Zr3Sn3N8 in R-3m | DFT (PBEsol) | cell volume per atom: 13 A^3/atom
tetragonal V2Fe2BiAs in P-4m2 | optB88-vdW | cell volume per atom: 16 A^3/atom
monoclinic Ba2LaTaO6 in C2/m | SevenNet-0 (machine-learned potential) | cell volume per atom: 17 A^3/atom
Sn3PbSeS3 in P4/mmm | DFT (PBEsol) | cell volume per atom: 25 A^3/atom
tetragonal HfO2 | SevenNet-0 (machine-learned potential) | cell volume per atom: 11 A^3/atom [expt.: HfO2 (P21/c): volume 11.53 Å³/atom (diffraction)]
orthorhombic ordered NbAs0.5P0.5 in Imm2 | DFT (PBE) | cell volume per atom: 17 A^3/atom
tetragonal Fe4Co in I4/mmm | MACE-MPA-0 (machine-learned potential) | cell volume per atom: 12 A^3/atom
cubic CoAg3 in Pm-3m | DFT (PBEsol) (remark: not the ground state) | cell volume per atom: 15 A^3/atom
2H-WSSe in P63mc | PET-OMat-S+D3(BJ) (machine-learned potential) | cell volume per atom: 19 A^3/atom
monoclinic SnGe2O6 in C2/c | rigid-ion Morse (force field) | cell volume per atom: 14 A^3/atom
diamond-cubic Ge | DFT (PBEsol) | cell volume per atom: 23 A^3/atom [expt.: volume 22.63 Å³/atom (diffraction)]
Mg4AsBr4Cl in P-6 | DFT (r2SCAN) | cell volume per atom: 28 A^3/atom
B-Ta2O5 | DFT (PBEsol) | cell volume per atom: 12 A^3/atom [expt.: Ta2O5 (Pmmm): volume 12.73 Å³/atom (diffraction)]
tetragonal AgCu in P4/nmm | PET-OMat-S (machine-learned potential) | cell volume per atom: 15 A^3/atom
SnPbSe2 in P4/mmm | DFT (LDA) | cell volume per atom: 26 A^3/atom
tetragonal Ta2CN in P4/mmm | DFT (PBEsol) | cell volume per atom: 11 A^3/atom
cubic BaZrO3 | rigid-ion Morse (force field) | cell volume per atom: 15 A^3/atom [expt.: volume 14.73 Å³/atom (diffraction)]
rhombohedral YIn3Al4O12 in R3 | DFT (PBEsol) | cell volume per atom: 11 A^3/atom
CaBaHfZrO6 in Pm | DFT (r2SCAN) | cell volume per atom: 14 A^3/atom
monoclinic ordered Al0.25In0.75P0.5As0.25Sb0.25 in Pm | DFT (PBEsol) | cell volume per atom: 27 A^3/atom
monoclinic ordered In0.5Ga0.25Al0.25Sb0.75As0.25 in Cm | vdW-DF-C09 | cell volume per atom: 31 A^3/atom
orthorhombic TaW in Cmme | PET-OMat-S (machine-learned potential) | cell volume per atom: 17 A^3/atom
cubic Co in Fm-3m | DFT (r2SCAN) | cell volume per atom: 11 A^3/atom [expt.: volume 11.13 Å³/atom (diffraction)]
monoclinic ordered Hf0.5Ti0.5VO4 in P2 | DFT (PBEsol) | cell volume per atom: 12 A^3/atom